Computed values

CHKN₂(0 1 0) surface in P2₁2₁2₁, No. 19 (top layer H, then H and CN₂, from the bulk band edges) was studied in r2SCAN+rVV10, where its ionization potential equals 4.91 eV.
Bi₂TiO₅(1 0 0) surface in Cmc2₁, No. 36 (top layer O, then Bi, O and TiO, from the bulk band edges) was studied in r2SCAN, where its ionization potential equals 7.50 eV.
Within HSE06, C₆H₇BrN₂O₃Pb(0 0 1) surface in P2₁/c, No. 14 (top layer H, then 2 H (out of H₂N), N (out of H₂N), C and C, from the bulk band edges) is found to have an ionization potential of 6.21 eV.
CsSi(P₂O₇)F(1 0 1̄) surface in P2₁, No. 4 (top layer F, then Si, O and CsO₂, from the bulk band edges) was studied in r2SCAN, where its ionization potential equals 7.51 eV.
Ca₂B₂O₅(0 0 1) surface in P2₁/c, No. 14 (top layer O, then Ca, from the bulk band edges) was studied in r2SCAN, where its ionization potential equals 6.31 eV.
BaTb₂S₄(0 0 1) surface in Pnma, No. 62 (top layer S, then BaS, from the bulk band edges) was studied in HSE06 (remark: 4f levels left out), where its ionization potential equals 6.20 eV.
Within r2SCAN, the (001) surface of Na4MgGe2Se6 in C2 (ending in half a plane of Na over Se, from the bulk band edges) is found to have an ionization potential of 3.80 eV.
In experiments on BaZn2P2 (I4/mmm), the ionisation energy is 4.9 eV (powder, photoelectron yield spectroscopy). Within r2SCAN, beta-BaZn₂P₂(1 0 3) surface (top layer Zn, then P, from the bulk band edges) is found to have an ionization potential of 3.79 eV.
Ca₄BiSbO(1 1 0) surface in I4mm, No. 107 (top layer a half layer of Ca, then Ca₂BiSbO, from the bulk band edges) was studied in HSE06, where its ionization potential equals 2.73 eV.
Within r2SCAN+rVV10, La₂OSe₂(1 0 1) surface in Pnma, No. 62 (top layer Se (out of LaSe), then La (out of LaSe) and Se, from the bulk band edges) is found to have an ionization potential of 5.95 eV.
Ba₂MnS₃(1 0 0) surface in Pnma, No. 62 (top layer Ba, then S (out of MnS), Ba, S, Mn (out of MnS) and S, from the bulk band edges) was studied in r2SCAN+rVV10, where its ionization potential equals 2.58 eV.
Within HSE06, the (11-1) surface of Cu2Al2Te3S in C2 (ending in CuAlTeS over Cu, from the bulk band edges) is found to have an ionization potential of 5.62 eV.
Within HSE06, the (210) surface of Mn3SiO4F2 in Pnma (ending in Mn over F (out of OF), O (out of OF) and MnSiO2, from the bulk band edges) is found to have an ionization potential of 5.73 eV.
Within HSE06, K₂HgCl₄·H₂O(0 0 1) surface in Pbam, No. 55 (top layer HgO, then 2 Cl, from the bulk band edges) is found to have an ionization potential of 8.10 eV.
Within r2SCAN, Ba₇Ir₆O₁₉(1 1 1) surface in C2/m, No. 12 (top layer Ba, then O, from the bulk band edges) is found to have an ionization potential of 2.95 eV.
Within r2SCAN+U, BiNiO₃(1 1 0) surface in P2₁/m, No. 11 (top layer O, then Bi₂O, from the bulk band edges) is found to have an ionization potential of 4.79 eV.
Within r2SCAN+rVV10, Sn₅Se₄(1 0 1̄) surface in P2₁/c, No. 14 (top layer Se, then Sn, Sn and Sn, from the bulk band edges) is found to have an ionization potential of 4.78 eV.
Within r2SCAN+rVV10, Ca₅TeSe₄(3 1 0) surface in I4/m, No. 87 (top layer Ca, then Ca₃TeSe₄, from the bulk band edges) is found to have an ionization potential of 4.91 eV.
BaSrSi(1 0 0) surface in Pnma, No. 62 (top layer Ba, then Sr, from the bulk band edges) was studied in r2SCAN (remark: The ionisation energy lies outside the usual range, so it may be wrong), where its ionization potential equals 1.76 eV.
In₂V₂O₇(1 1 0) surface in Cm, No. 8 (top layer O, then V, from the bulk band edges) was studied in r2SCAN+U, where its ionization potential equals 5.08 eV.
Within HSE06, ZnPt₃O₆(0 0 1) surface in Cmmm, No. 65 (top layer a half layer of Pt₂O₂, then ZnPtO₄, from the bulk band edges) is found to have an ionization potential of 6.36 eV.
Within r2SCAN, SrNbVO₆(112̄0) surface in P3, No. 143 (top layer O, then O and O, from the bulk band edges) is found to have an ionization potential of 8.03 eV.
SnGe₄O₉(1 0 0) surface in C2, No. 5 (top layer O, then Ge (out of GeO), O (out of GeO) and O, from the bulk band edges) was studied in HSE06, where its ionization potential equals 8.14 eV.
A (1 0 0) slab of cooperite (PtS) (top layer a half layer of PtS₂, then Pt, from the bulk band edges) was studied in r2SCAN, where its ionization potential equals 6.01 eV.
The (102) surface of La2Zn2SbAsO2 in P4mm (ending in O over Zn and Sb, from the bulk band edges) was studied in r2SCAN, where its ionization potential equals 3.58 eV.
Mg₂CdZn₂Te₅(1 0 0) surface in I4̄m2, No. 119 (top layer Mg₂CdZn₂Te₅, then Mg₂CdZn₂Te₅, from the bulk band edges) was studied in r2SCAN+rVV10, where its ionization potential equals 5.64 eV.
Ag₂MgGeTe₄(1 1 0) surface in I4̄2m, No. 121 (top layer Te, then 2 Ag, from the bulk band edges) was studied in r2SCAN+rVV10, where its ionization potential equals 5.59 eV.
Within r2SCAN, ilmenite-type CuVO₃(101̄1) surface in R3̄, No. 148 (top layer O, then Cu, from the bulk band edges) is found to have an ionization potential of 5.44 eV.
Within r2SCAN+U, Ni₂GaSbO₆(112̄0) surface in R3, No. 146 (top layer O, then O, O and Ni₂GaSb, from the bulk band edges) is found to have an ionization potential of 7.75 eV.
Within r2SCAN, alpha-Zr(SO₄)₂(1 0 0) surface (top layer O (out of 3 O), then O, O, a half layer of S, 2 O (out of 3 O) and S, from the bulk band edges) is found to have an ionization potential of 9.82 eV.
The (21-30) surface of wurtzite AlP in P63mc (ending in AlP over AlP, from the bulk band edges) was studied in HSE06, where its ionization potential equals 6.09 eV.
The (20-1) surface of FeV2Se4 in Cm (ending in Se over Se and V, from the bulk band edges) was studied in r2SCAN, where its ionization potential equals 5.25 eV.